First-principles data

Formula; Space group; System; Theory; Cell volume per atom [Å³ per atom]; experiment
MgZn3S3Se; Cm; -; vdW-DF-C09; 20.9; -
B19 TiAu; Pmma; +1% biaxial strain in the (001) plane; MS-PBEl; 16.9; unstrained TiAu (Pm-3m): volume = 17.23 Å³/atom (diffraction)
Cs2Zn3Zr2S8; P-1; -; MACE-MPA-0+D3(BJ) (machine-learned potential); 26.5; -
MnFe2Ga3; Cmmm; -; r2SCAN+rVV10; 13.1; -